Computed values

cotunnite HfO2, P = 1.5 GPa by PBE0@PBE → calculated band gap 5.85 eV; vs observed: HfO2 (phase not stated) at ambient pressure: band gap 5.9 eV
vanadium boride VB2 (space group P6/mmm, no. 191), fixed TiB2 cell by optB88-vdW → calculated band gap 0.00 eV; vs observed: unstrained VB2 (P6/mmm): band gap 0 eV (a metal, no gap)
Al2NP (space group R3m, no. 160), uniaxial strain ε = +0.5% along [1-100] by hybrid DFT (HSE06) → calculated band gap 0.29 eV
BAlP2 (space group R3m, no. 160) by HSE06@PBE → calculated band gap 1.18 eV
indium gallium germanide InGaGe (space group P63/mmc, no. 194) by DFT (PBE) → calculated band gap 0.00 eV
monoclinic H2CdO2 by DFT (PBEsol) → calculated band gap 1.54 eV; vs observed: H2CdO2 (P-3m1): band gap 4.45 eV (nanostructure, 40 nm, optical absorption)
hafnium zirconium titanium oxide HfZrTi2O8 (space group C222, no. 21), (001) in-plane biaxial strain of +3% by PW91 → calculated band gap 2.21 eV
HfZrSi2O8 (space group I-4m2, no. 119), P = 6 GPa by DFT (PBEsol) → calculated band gap 4.91 eV
potassium gold aluminum iodide K2AuAlI6 (space group P4/mmm, no. 123) by PBE+D3(BJ) → calculated band gap 0.00 eV
GaN5O14 (space group I-4, no. 82), P = 3 GPa by HSE06@PBE → calculated band gap 4.19 eV
ordered MoSe0.5Te1.5 (space group P3m1, no. 156) by rev-vdW-DF2 → calculated band gap 0.56 eV
Ni6AlSn2 (space group P-62m) by DFT (r2SCAN) → calculated band gap 0.00 eV
Tl6Sb5Bi (space group P-4m2) by PBE+D3(BJ) → calculated band gap 0.00 eV
SnSi2Ge3 (space group P3m1, no. 156), (11-20) in-plane biaxial strain of -2.4% by vdW-DF-C09 → calculated band gap 0.00 eV
ScSbSe2Te (space group R3m) by r²SCAN+rVV10 → calculated band gap 0.89 eV
Na2SO (space group P31m), +2% biaxial strain in the (0001) plane, other dimensions held by PBE0@PBE → calculated band gap 3.10 eV
HfSSe (space group P3m1, no. 156), P3m1-type order, 25% pairs of dissimilar atoms by HSE06@PBE → calculated band gap 1.13 eV
CsCl-type CsBr by hybrid DFT (HSE06) → calculated band gap 5.41 eV; vs observed: band gap 7.3 eV (CsCl type, mostly low-temperature values)
ordered Sc0.8In0.2N (space group Immm, no. 71) by DFT (PBEsol) → calculated band gap 0.51 eV
ordered Ta0.75Nb0.25Ru (space group Pmmm, no. 47), P = 6 GPa by DFT (PBEsol) → calculated band gap 0.00 eV
Cr4Sn2CN (space group P-3m1) by DFT (PBEsol) → calculated band gap 0.00 eV
ordered Ga0.75Al0.25N (space group P3m1, no. 156) by GLLB-SC → calculated band gap 3.60 eV; vs observed: Ga0.75Al0.25N (alloy, P63mc): band gap 3.95 eV (film, 106 nm, 300 K, spectroscopic ellipsometry)
MgZnO2 (space group R3m), -0.8% biaxial strain in the (0001) plane by HSE06@PBE → calculated band gap 3.48 eV; vs observed: Mg0.5Zn0.5O (alloy): band gap 4.5 eV (film, metastable solid solution)
niobium phosphide NbP (space group I41md, no. 109), uniaxial strain ε = -0.8% along [110] by vdW-DF2 → calculated band gap 0.00 eV; vs observed: unstrained NbP (non-centrosymmetric tetragonal, I41md): band gap 0 eV (metallic, no gap)